Simulation summary

Au2Zn [C2/m]; HSE06; volume 16.4 Å³ per atom
Cs1 Se2 V1 [C2/c]; PBEsol; volume 31.8 Å³ per atom
Al1 B1 N1 P1 [P3m1], +1.5% biaxial strain in the (0001) plane; r²SCAN; volume 11.7 Å³ per atom
Cd1 Mg1 S3 Se1 Zn2 [Cm]; r²SCAN; volume 22.5 Å³ per atom
S3 Se3 Sn2 Ti1 [P3m1], at 2 GPa; BEEF-vdW; volume 23.3 Å³ per atom
Bi2 Sb1 Y3 [P-3m1]; PBEsol; volume 29.7 Å³ per atom
Ce1 Pd1 Sb1 [P6_3/mmc]; LDA; volume 22.7 Å³ per atom
Na2BaS2 [I4/mmm]; PET-OMat-S (machine-learned potential); volume 25.3 Å³ per atom
orthorhombic tridymite (SiO2) [C2221], at 3 GPa; MACE-MPA-0 (machine-learned potential); volume 14.0 Å³ per atom [experimental value: SiO2 (C2221) at ambient pressure: volume 15.08 Å³/atom (diffraction)]
Mo1 S1 Te1 [Cm], +1.5% uniaxial strain along [010]; PET-OMat-S+D3(BJ) (machine-learned potential); volume 21.2 Å³ per atom
Au1 Ba1 Sn1 Zn2 [I4mm]; PBEsol; volume 23.3 Å³ per atom
Cd3Sn2Te5 [C2/m]; PET-OMAD-S (machine-learned potential); volume 28.3 Å³ per atom